First-principles data

* SrAu (Cmcm): DFT-r2SCAN cell volume per atom 29 A^3/atom; vs measured: SrAu (P21/m): volume 29.10 Å³/atom (diffraction)
* LiCuZrS₃ (Cmc2₁): r²SCAN+rVV10 cell volume per atom 18 A^3/atom
* Y₂MoO₆ (I4₁/acd): DFT-HSE06 cell volume per atom 13 A^3/atom; vs measured: Y2MoO6 (C2/c): volume 12.70 Å³/atom (diffraction)
* Ni2TiSn (Fm-3m): DFT-r2SCAN cell volume per atom 14 A^3/atom; vs measured: volume 14.11 Å³/atom (diffraction)